Formation energy: calculated and measured

B2 ScAg (Pm-3m)
- calculated, DFT-r2SCAN: -0.267 eV/atom
- calculated, DFT-PBE: -0.29 eV/atom
- calculated, DFT-PBEsol: -0.307 eV/atom
- expt.: -52.5 kJ/mol, or -0.272 eV/atom (formation enthalpy)

BiBr3 (P21/c)
- calculated, r²SCAN+rVV10: -0.799 eV/atom
- calculated, r²SCAN+D4: -0.803 eV/atom
- calculated, HSE06+D3: -0.751 eV/atom
- expt.: -276.1 kJ/mol, or -0.7154 eV/atom (formation enthalpy, 298 K)

K2SnCl6 (Fm-3m)
- calculated, SevenNet-l3i5 (machine-learned potential): -1.499 eV/atom
- calculated, DFT (LDA): -1.673 eV/atom
- calculated, MACE-MPA-0+D3(BJ) (machine-learned potential): -1.725 eV/atom
- expt.: -1518 kJ/mol, or -1.748 eV/atom (formation enthalpy, single crystal, 298 K)

EuBr2 (P4/n)
- calculated, r²SCAN+rVV10: -2.329 eV/atom
- expt.: -745 kJ/mol, or -2.57 eV/atom (formation enthalpy, tetragonal)
- expt.: -719.6 kJ/mol, or -2.486 eV/atom (formation enthalpy, tetragonal, 298.15 K)

SnCl2 (Pnma)
- calculated, DFT-PBE: -1.047 eV/atom
- expt.: -325.1 kJ/mol, or -1.123 eV/atom (formation enthalpy, 298 K)

B2 AuZn (Pm-3m)
- calculated, DFT-PBEsol: -0.222 eV/atom
- calculated, DFT (LDA): -0.243 eV/atom
- calculated, DFT-HSE06: -0.251 eV/atom
- expt.: -46.1 kJ/mol, or -0.239 eV/atom (formation enthalpy, 298 K)

B2 YMg
- calculated, PBE0: -0.115 eV/atom
- calculated, DFT-r2SCAN: -0.113 eV/atom
- calculated, DFT-PBEsol: -0.102 eV/atom
- expt.: -25.2 kJ/mol, or -0.1306 eV/atom (formation enthalpy, powder)
- expt.: -25.3 kJ/mol, or -0.131 eV per atom (formation enthalpy, by calorimetry)

NiAs-type CoSe
- calculated, r²SCAN+rVV10: -0.236 eV/atom
- calculated, DFT-r2SCAN: -0.219 eV/atom
- expt.: -14.6 kcal/mol, or -0.317 eV/atom (formation enthalpy, 298 K)

Sb2Se3 (Pnma)
- calculated, DFT (LDA): -0.213 eV/atom
- calculated, MACE-MPA-0+D3(BJ) (machine-learned potential): -0.29 eV/atom
- calculated, SevenNet-l3i5+D3(BJ) (machine-learned potential): -0.276 eV/atom
- expt.: -128 kJ/mol, or -0.265 eV per atom (formation enthalpy, at 298.15 K, by direct synthesis calorimetry)
- expt.: -127 kJ/mol, or -0.263 eV/atom (formation enthalpy, orthorhombic)
- expt.: -128.7 kJ/mol, or -0.2668 eV/atom (formation enthalpy, 298.15 K, weighted average of two determinations, calorimetry)

Ni3In7 (Im-3m)
- calculated, DFT-r2SCAN: -0.183 eV/atom
- expt.: -176.9 kJ/mol, or -0.1833 eV/atom (formation enthalpy, 298.15 K, experimental value quoted from Schmid)

Na2SeO3 (P21/c)
- calculated, r²SCAN+rVV10: -1.611 eV/atom
- calculated, DFT-r2SCAN: -1.573 eV/atom
- expt.: -958.6 kJ/mol, or -1.656 eV/atom (formation enthalpy, 298 K)
- expt.: -959 kJ/mol, or -1.66 eV/atom (formation enthalpy, 298 K)
- expt.: -959.62 kJ/mol, or -1.6576 eV/atom (formation enthalpy, single crystal, 298.15 K, solution calorimetry)
- expt.: -963.6 kJ/mol, or -1.665 eV/atom (formation enthalpy)

B20 RhSi
- calculated, DFT-PBE: -0.789 eV/atom
- calculated, DFT-PBEsol: -0.885 eV/atom
- calculated, DFT-r2SCAN: -0.808 eV/atom
- expt.: -122.17 kJ/mol, or -0.63312 eV/atom (formation enthalpy)

GaI3 (P21/c)
- calculated, r²SCAN+rVV10: -0.543 eV/atom
- calculated, r²SCAN+D4: -0.554 eV/atom
- expt.: -239 kJ/mol, or -0.619 eV per atom (formation enthalpy, at 298 K)

GaI3 (Cmcm)
- calculated, r²SCAN+D4: -0.492 eV/atom
- expt.: -239.3 kJ/mol, or -0.62 eV/atom (formation enthalpy, 298.15 K)

rhodochrosite (MnCO3) (R-3c)
- calculated, DFT (LDA): -1.56 eV/atom
- calculated, PBE0: -1.755 eV/atom
- calculated, DFT-HSE06: -1.746 eV/atom
- expt.: -211 kcal/mol, or -1.83 eV/atom (formation enthalpy, 298 K)
- expt.: -894 kJ/mol, or -1.85 eV/atom (formation enthalpy, trigonal, 298 K)

LiF (Fm-3m)
- calculated, DFT-r2SCAN: -3.171 eV/atom
- calculated, DFT-PBEsol: -2.959 eV/atom
- calculated, DFT-PBE: -2.964 eV/atom
- expt.: -616 kJ/mol, or -3.192 eV/atom (formation enthalpy, 298 K)
- expt.: -616.9 kJ/mol, or -3.197 eV/atom (formation enthalpy, 298 K, NIST-JANAF thermochemical tables)
- expt.: -146.3 kcal/mol, or -3.172 eV/atom (formation enthalpy, rock-salt)